{"compound": "Hf3Ga", "space_group": "Pm-3n", "method": "DFT (r2SCAN)", "formation energy [eV per atom]": -0.21}
{"compound": "rock-salt ScS", "space_group": "Fm-3m", "system": "-0.75% uniaxial strain along [001]", "method": "DFT (PBEsol)", "theoretical bandgap energy [eV]": 0.00, "expt.": "unstrained ScS (Fm-3m): band gap = 0 eV (a metal, no gap)"}
{"compound": "L10 TiAl", "method": "DFT (LDA)", "mean atomic volume [Å^3/atom]": 15.3}
{"compound": "hexagonal delafossite YCuO2", "system": "-0.8% strain applied along the [0001] axis", "method": "r2SCAN+D3(BJ)-ATM", "min. optical phonon freq. at Γ (imag. as negative) [cm⁻¹]": 33.87, "direction-averaged optical dielectric constant": 4.664, "long-wavelength refractive index n_∞ averaged over polarisation directions": 2.160, "refractive index difference n_e − n_o": -0.164}
{"compound": "LiLa2CuO2S2", "space_group": "P-4m2, No. 115", "system": "(100) in-plane biaxial strain of +1.6%", "method": "DFT (PBEsol)", "remark": "without LO-TO splitting", "maximum zone-center phonon frequency (no LO-TO splitting) [cm⁻¹]": 476}
{"compound": "CaNb2Ir2", "space_group": "I4/mmm, No. 139", "method": "HISS", "density of electronic states g(E) within roughly 0.2 eV on either side of the Fermi level [states/eV per atom]": 0.372}
{"compound": "SrRhAs", "space_group": "P63/mmc", "method": "hybrid DFT (HSE06)", "theoretical bandgap energy [eV]": 0.00}
{"compound": "CsInMo2O8", "space_group": "P-3m1, No. 164", "system": "lattice fixed to that of RbInMo2O8", "method": "hybrid DFT (HSE06)", "remark": "without LO-TO splitting", "maximum zone-center phonon frequency (no LO-TO splitting) [cm⁻¹]": 1022}
{"compound": "TaWSe3Te", "space_group": "P3m1", "system": "+3% shear strain between [0001] and [1-100]", "method": "rMS-RPBEl", "density of electronic states g(E) within roughly 0.2 eV on either side of the Fermi level [states/eV per atom]": 0.548}
{"compound": "ordered Sn0.25Si0.75", "space_group": "Pmmn, No. 59", "system": "-1.5% strain applied along the [010] axis", "method": "GFN1-xTB (tight binding)", "mean atomic volume [Å^3/atom]": 24.0}
{"compound": "AlCu", "space_group": "P6/mmm, No. 191", "system": "+2.4% strain applied along the [1-100] axis", "method": "DFT (r2SCAN)", "theoretical bandgap energy [eV]": 0.00, "expt.": "unstrained AlCu (C2/m): band gap = 0 eV (metallic, no gap)"}
{"compound": "chalcostibite CuSbS2", "system": "(001) in-plane biaxial strain of -0.8%", "method": "PET-OMat-S+D3(BJ) (machine-learned potential)", "mean atomic volume [Å^3/atom]": 19.9, "expt.": "unstrained CuSbS2 (Pnma): volume = 20.69 Å³/atom (diffraction)"}
{"compound": "Zr2AuZn", "space_group": "I4/mmm, No. 139", "method": "DFT (PBEsol)", "min. optical phonon freq. at Γ (imag. as negative) [cm⁻¹]": 97.61, "phonon-limited basal-plane resistivity at room temperature [μΩ-cm]": 21.58, "ρ_c (phonon-limited, 300 K) [μΩ-cm]": 34.74, "e-ph coupling constant": 0.765, "electron mean free path at room temperature [nm]": 3.560}
{"compound": "Pt3Sn4", "space_group": "C2/m, No. 12", "method": "DFT (PBEsol)", "density of electronic states g(E) within roughly 0.4 eV on either side of the Fermi level [states/eV per atom]": 0.343, "modulus of rigidity (Hill average) [GPa]": 38.51, "Hill-averaged Young's modulus [GPa]": 104.3, "Γ-point frequency of the computational cell's topmost phonon branch [cm⁻¹]": 201.2, "Hill-averaged Poisson ratio": 0.354, "longitudinal wave velocity of the polycrystalline aggregate [km/s]": 3.730}
{"compound": "InBiTe2", "space_group": "R3m, No. 160", "method": "rSCAN", "formation energy [eV per atom]": -0.24}
{"compound": "Hf2Ta3Rh", "space_group": "R-3m, No. 166", "method": "DFT (r2SCAN)", "mean atomic volume [Å^3/atom]": 18.9}
{"compound": "SrSnTe2", "space_group": "Cm, No. 8", "method": "hybrid DFT (HSE06)", "theoretical direct band gap [eV]": 1.095, "hole effective mass (harmonic mean over directions) [m0]": 0.184}
{"compound": "SrHg2In2", "space_group": "I4/mmm", "method": "PBEsol+D3(BJ)", "density of electronic states g(E) within roughly 0.2 eV on either side of the Fermi level [states/eV per atom]": 0.381}
{"compound": "ordered Hg0.5Zn0.5SiP2", "space_group": "I-4, No. 82", "method": "DFT (r2SCAN)", "remark": "without LO-TO splitting", "maximum zone-center phonon frequency (no LO-TO splitting) [cm⁻¹]": 492}
{"compound": "CuCd2GaTe4", "space_group": "I-4", "method": "DFT (r2SCAN)", "min. optical phonon freq. at Γ (imag. as negative) [cm⁻¹]": 42.04}
{"compound": "B3 AlP", "system": "(110) in-plane biaxial strain of -1%", "method": "DFT (r2SCAN)", "elastic strain energy [meV per atom]": 2.466, "average in-plane stress (σ_xx + σ_yy)/2 (tensile > 0) [GPa]": -1.932}
{"compound": "LuScAs2O8", "space_group": "I-4m2, No. 119", "system": "shear strain of +3% between the [001] and [100] directions", "method": "DFT (PBEsol)", "ε_s": 12.2}
{"compound": "TiWRu2", "space_group": "Cmcm, No. 63", "method": "PET-OMat-S (machine-learned potential)", "formation energy [eV per atom]": -0.28}
{"compound": "NaGeN", "space_group": "P6_3mc, No. 186", "method": "DFT (PBEsol)", "mean atomic volume [Å^3/atom]": 14.1}